1. ordered Mo₂.₅W₀.₅Co (space group P4̄m2, tetragonal): HSE12s calculated band gap 0.00 eV
2. β-InSe, [11̄00] axis strained uniaxially by +2%: DD-r2SCANH calculated band gap 1.47 eV [experiment: unstrained InSe (P63/mmc): band gap 1.34 eV (12 K, photoluminescence)]
3. monoclinic Cu₂GeS₃, biaxially strained by +1.5% in the (010) plane: M06-SX calculated band gap 1.45 eV [experiment: unstrained Cu2GeS3 (Cc): band gap 1.59 eV (exciton photoluminescence)]
4. CaGe4O9 (space group C2), -1% biaxial strain in the (010) plane: HSE06 calculated band gap 5.25 eV
5. BrF₄Ge₄I₃ (space group Cm, monoclinic): DD-RSH-CAM calculated band gap 3.85 eV
6. Cd₄MgSeTe₄ (space group Imm2, orthorhombic): r²SCAN calculated band gap 1.32 eV
7. Ga5P2As3 (space group I-4m2), on the lattice of In5P2As3: optB86b-vdW calculated band gap 0.00 eV [experiment: unstrained GaAs0.6P0.4 (alloy, F-43m): band gap 1.91 eV (300 K)]
8. KO₂Sb (space group C2/c, monoclinic): HSE06 calculated band gap 2.91 eV
9. GeInSb (space group P2₁3, cubic): TPSS calculated band gap 0.00 eV
10. Nb3Pd2 (space group I4/mmm), +3% biaxial strain in the (001) plane: HSE06 calculated band gap 0.00 eV
11. silver zirconium chloride (Ag₂ZrCl₆) (space group R3̄, rhombohedral): vdW-DF3-opt1 calculated band gap 2.48 eV
12. rhombohedral Ba₂BiO₆Ta, pressurized to 20 GPa: HSE06 calculated band gap 3.16 eV [experiment: Ba2BiO6Ta (R-3): band gap 3.2 eV (film, 40 nm, optical absorption)]
13. magnesium copper phosphide (Mg₂Cu₃P) (space group R3̄m, rhombohedral): HSE06 calculated band gap 0.00 eV
14. ordered Sn₀.₅Ge₀.₅Se₂ (space group C2/m, monoclinic), biaxially strained by -0.75% in the (100) plane: rVV10 calculated band gap 0.00 eV
15. magnesium cadmium tungsten oxide (MgCd₂WO₆) (space group R3, rhombohedral), in the unit cell of MgZn₂WO₆: M06-SX calculated band gap 4.68 eV
16. cobalt platinum silicide (CoPtSi₂) (space group Pmc2₁, orthorhombic): LDA calculated band gap 0.00 eV